DFT results

| crystal | symmetry | case | experimental value | method | remark | result |
|---|---|---|---|---|---|---|
| ZnNi2Ge | #123 | - | - | DFT (PBEsol) | - | C13 169.8 GPa; C33 184.2 GPa; C44 88.21 GPa; Poisson's ratio (Hill) 0.391; polycrystalline longitudinal sound velocity 5.064 km s⁻¹; S-wave velocity of the polycrystalline material 2.143 km s⁻¹ |
| GaRh6Mo | #123 | - | - | SevenNet-l3i5 (machine-learned potential) | - | ΔHf -0.31 eV atom⁻¹ |
| Hg2Cd3MgSe6 | #156 | - | - | AM05 | - | V/N 28.5 Å³/atom |
| BaNiSn3 | I4mm | -2% biaxial strain in the (001) plane | - | hybrid DFT (HSE06) | without LO-TO splitting | highest phonon wavenumber at q = 0 (without LO–TO splitting) 198 cm^-1 |
| AuPd3 | #139 | - | - | DFT (r2SCAN) | - | energy difference ΔE with respect to the Pm-3m phase 2.57 meV/atom |
| TiSe2I2 | #12 | - | - | r²SCAN+D3(BJ) | - | wavenumber of the lowest-lying optical phonon at the Brillouin zone centre (negative if imaginary) 50.77 cm^-1 |
| Li2TaBiO6 | R3 | +0.5% biaxial strain in the (0001) plane | - | hybrid DFT (HSE06) | - | calculated minimum vertical band gap 3.232 eV |
| Hg4SeS2Te | Pm | - | - | SevenNet-l3i5+D3(BJ) (machine-learned potential) | - | ΔHf -0.15 eV atom⁻¹ |
| wurtzite BeTe | #186 | +1.5% biaxial strain in the (11-20) plane, other dimensions held | - | vdW-DF3-opt1 | - | strain energy 4.186 meV/atom; mean biaxial stress (tension positive) 2.142 GPa |
| Nb2Ta2CN | #156 | +2% biaxial strain in the (0001) plane, other dimensions held | - | hybrid DFT (HSE06) | - | calculated band-gap energy 0.00 eV |
| Li2PtO3 | C2/m | +2.25% uniaxial strain along [100] | - | DFT (r2SCAN) | - | strain energy 2.542 meV/atom; tension-positive uniaxial stress 3.892 GPa |
| K2N2Cl | #12 | - | - | PET-MAD-S 1.6 (machine-learned potential) | - | V/N 23.7 Å³/atom |
| HgCa2O3 | #166 | on the lattice of Cd2HgO3 | - | DFT (PBEsol) | without LO-TO splitting | highest phonon wavenumber at q = 0 (without LO–TO splitting) 702 cm^-1 |
| ε-Fe2N-type W2C | - | - | W2C (β): resistivity 81 μΩ cm (293 K) | DFT (PBEsol) | - | bulk resistivity at room temperature 38.8 μΩ cm |
| Al3BN2Sb2 | #8 | - | - | PET-OMat-S (machine-learned potential) | - | G_Hill 42.04 GPa; modulus of elasticity (Hill average) 109.0 GPa; Poisson's ratio (Hill) 0.296; polycrystalline longitudinal sound velocity 5.605 km s⁻¹; S-wave velocity of the polycrystalline material 3.015 km s⁻¹; Debye temperature from elastic constants 395.2 K |
| Ba2STe | #166 | - | - | AM05 | - | V/N 37.3 Å³/atom |
| Cu2NaKSe2 | #164 | -3% biaxial strain in the (0001) plane, other dimensions held | - | DFT (PBEsol) | - | strain energy 22.98 meV/atom; mean biaxial stress (tension positive) -6.192 GPa |
| NbW3C4 | #38 | - | - | DFT (r2SCAN) | - | V/N 10.7 Å³/atom |
| ZrHfSe2Te2 | #164 | +1% biaxial strain in the (0001) plane | - | r²SCAN+rVV10 | - | mean density of states in a window of roughly ±0.2 eV centred on EF 0.193 states/eV per atom |
| Ga2CuS4 | #82 | - | - | DFT (PBEsol) | - | wavenumber of the lowest-lying optical phonon at the Brillouin zone centre (negative if imaginary) 103.0 cm^-1 |
| H2SO4 | #15 | - | - | HSE06+D3(BJ) | - | wavenumber of the lowest-lying optical phonon at the Brillouin zone centre (negative if imaginary) 50.12 cm^-1 |
| ZrTiSnSe6 | P3m1 | - | - | r²SCAN+D3(BJ) | - | ΔHf -1.08 eV atom⁻¹ |
| AlCu2Ta | #225 | - | - | optB88-vdW | - | V/N 14.3 Å³/atom |
| HgZn3S3Te | R3m | +0.8% uniaxial strain along [1-100] | - | PET-MAD-S 1.6+D3(BJ) (machine-learned potential) | without LO-TO splitting | highest phonon wavenumber at q = 0 (without LO–TO splitting) 327 cm^-1 |
| Y2InSc2N5 | #12 | - | - | DFT (r2SCAN) | - | conduction-band effective mass 0.37 m_e |
| AlBAs2 | #115 | +1.5% biaxial strain in the (001) plane | - | PBEsol+D3(BJ) | - | calculated band-gap energy 0.33 eV |
| Zn4CsP2As | #123 | - | - | hybrid DFT (HSE06) | - | C13 16.66 GPa; C33 55.14 GPa; C44 16.98 GPa; Poisson's ratio (Hill) 0.239; polycrystalline longitudinal sound velocity 3.793 km s⁻¹; S-wave velocity of the polycrystalline material 2.220 km s⁻¹ |
| BiOF | R-3m | - | BiOF (P4/nmm): volume 14.57 Å³/atom (diffraction) | r²SCAN0 | - | V/N 15.3 Å³/atom |
| Na2Te | #129 | - | Na2Te (Fm-3m): formation enthalpy -84 kcal/mol, or -1.21 eV/atom (298 K) | DFT (PBEsol) | - | ΔHf -0.86 eV atom⁻¹ |
| Zn5HgCdS7 | #160 | - | - | DFT (PBEsol) | without LO-TO splitting | highest phonon wavenumber at q = 0 (without LO–TO splitting) 342 cm^-1 |
| SnSi5C2 | #38 | - | - | mBEEF | - | ΔHf 0.40 eV atom⁻¹ |
| AlNaCs2F6 | #225 | - | AlNaCs2F6 (R-3m): volume 16.46 Å³/atom (diffraction) | DFT (PBEsol) | - | V/N 15.8 Å³/atom |